Calculated properties

1. TaNb3V2C6 (1 0 0) surface in C2/m, No. 12, film thickness 9.2 Å: r2SCAN WF 4.1 eV
2. CdZnO2 (0 1 0) surface in Pmc21, No. 26, film thickness 18.0 Å: PBEsol mean NN distance 2.011 Å, z_max − z_min of the slab's atomic positions 15.86 Å, shortest interatomic distance 1.942 Å
3. Cd2SnO4 (0 1 0) surface in Pbam, No. 55, film thickness 5.0 Å: PBEsol surface formation energy 0.9 J/m2
4. LiMg3 in Fm-3m: LDA density of electronic states g(E) within roughly 0.4 eV on either side of the Fermi level 0.319 states/eV per atom, Voigt–Reuss–Hill shear modulus 19.40 GPa, isotropic Young's modulus in the Voigt–Reuss–Hill (VRH) scheme 48.97 GPa, ΔE_mix vs. Im-3m Li and Im-3m Mg -62.34 meV atom⁻¹, ν_H 0.263
5. RuIr (11-20) surface in R-3m, No. 166, film thickness 4.0 Å: PBEsol WF 4.7 eV
6. Ga2AsP (0 1 0) surface in Cm, No. 8, film thickness 17.6 Å: LDA ionisation energy 5.2 eV
7. W2MoSi6 in C222, No. 21, Nb dopant on a Mo site (NbMo), 1 in every 4 substituted: PBE (remark: doubtful: it includes the strain energy of another functional's geometry) ΔE_sub -0.4 eV
8. HInO2 in Pmn21, (100) surface, 13.3 Å film: HSE06@PBE calculated VBM–CBM gap 3.1 eV [measured: HInO2 (Pmn21): optical gap 3.7 eV (at an unstated temperature, by diffuse reflectance, on a powder)]
9. Bi2Te3 in R-3m, No. 166, atomically thin sheet, 2 layers thick: PET-OMat-S+D3(BJ) (machine-learned potential) energy of cleavage 0.4 J/m2
10. MoGeSi (1 1 0) surface in I4mm, No. 107, film thickness 4.6 Å: LDA WF 4.5 eV
11. In2Al2P3As in Cmm2, No. 35: PBE+D3(BJ)-ATM calculated VBM–CBM gap 1.3 eV
12. CdHgSeTe (11-20) surface in R3m, No. 160, film thickness 6.7 Å: PBEsol mean NN distance 2.650 Å, z_max − z_min of the slab's atomic positions 5.000 Å, shortest interatomic distance 2.584 Å
13. Ga3P2Sb (11-20) surface in P3m1, No. 156, film thickness 8.0 Å: vdW-DF-C09 calculated VBM–CBM gap 0.9 eV [measured: Ga3P2Sb (alloy, F-43m): band gap 1.65 eV (film)]
14. HfSSe in P3m1, No. 156, atomically thin sheet, 2 layers thick: PBE+D3(BJ) electron band mass 0.38 mₑ
15. Cs2PdPt2Se4 in Fmmm, No. 69: PET-OMat-S (machine-learned potential) cell volume per atom 31 A^3/atom
16. IrCuAl2, (110) film, about 8 Å thick, with Ga for the outermost Al: PBEsol mean NN distance 2.536 Å, out-of-plane distance between the outermost atoms 6.751 Å, nearest-neighbor distance between a substituted site and the rest of the film 2.571 Å
17. rutile-type SiO2 (1 0 0) surface, film thickness 6.3 Å: AM05 (remark: doubtful: it includes the strain energy of another functional's geometry) surface formation energy 1.4 J/m2 [measured: SiO2 (phase not stated): mean surface energy 0.287 J/m² (surface free energy in vacuo)]
18. Ga2AlAs3 in Imm2, No. 44, Si dopant on a Ga site (SiGa), 1 in every 10 substituted: MACE-MPA-0 (machine-learned potential) ΔE_sub 0.8 eV
19. Ta2Co4AlAg in Cmmm, No. 65: PBE net magnetization 0.1 μB/atom
20. HfRu, (110) slab, thickness ≈ 9 Å, Al substituted for the outermost Hf: PBEsol mean NN distance 2.616 Å, out-of-plane distance between the outermost atoms 6.476 Å, nearest-neighbor distance between a substituted site and the rest of the film 2.629 Å
21. PbTiCl6 in R3, No. 146, atomically thin sheet, thickness 1 layer: PET-MAD-S 1.6+D3(BJ) (machine-learned potential) energy of cleavage 0.2 J/m2
22. chalcopyrite CuInSe2 (1 1 0) surface, film thickness 4.1 Å: HSE06 calculated VBM–CBM gap 2.3 eV [measured: bulk CuInSe2 (I-42d): band gap 1.04 eV (298 K)]
23. Ba2In2O5 in Ima2, No. 46: SevenNet-0 (machine-learned potential) cell volume per atom 18 A^3/atom [measured: volume 16.97 Å³/atom (diffraction)]
24. Ge4S2TeSe in Pc, No. 7: GLLB-SC reciprocal of the direction-averaged inverse hole effective mass 0.261 mₑ
25. SiC in C2, neutral Si-on-C antisite (site 3 of 3), 30-atom cell: r2SCAN density of electronic states g(E) within roughly 0.4 eV on either side of the Fermi level 0.151 states/eV per atom
26. InGaSeTe, Pb dopant on a Ga site (PbGa) in a sheet, 1 in every 9 substituted: WC (remark: doubtful) net spin magnetic moment per cell 0.500 Bohr magnetons, highest spin magnetic moment among all atomic sites 0.086 Bohr magnetons
27. Ga3AlSb4 in R3m, neutral Sb vacancy (site 4 of 4), 32-atom cell: LDA (remark: doubtful) maximum displacement of a host atom from its unrelaxed position 0.870 Å
28. WMoN2 in P3m1, No. 156, neutral Mo-on-W antisite defect (MoW), supercell of 36 atoms: LDA density of electronic states g(E) within roughly 0.4 eV on either side of the Fermi level 0.650 states/eV per atom
29. InBP2 (11-20) surface in P3m1, No. 156, film thickness 5.4 Å: LDA (remark: doubtful: it includes the strain energy of another functional's geometry) surface formation energy 0.5 J/m2
30. Hf3C2N (0 0 1) surface in Immm, No. 71, film thickness 19.4 Å: PBEsol mean NN distance 2.241 Å, z_max − z_min of the slab's atomic positions 17.71 Å, shortest interatomic distance 2.148 Å
31. Cu2GeTe3 (1 0 0) surface in Imm2, No. 44, film thickness 4.3 Å: r2SCAN ionisation energy 4.7 eV
32. SnSi3O8 in P2, No. 3: PBEsol reciprocal of the direction-averaged inverse hole effective mass 1.297 mₑ, Voigt–Reuss–Hill shear modulus 151.8 GPa, isotropic Young's modulus in the Voigt–Reuss–Hill (VRH) scheme 384.0 GPa, maximum zone-centre phonon frequency ω_max of the modelled cell 864.3 cm-1, ν_H 0.265, polycrystalline longitudinal elastic wave velocity v_l 9.501 km s⁻¹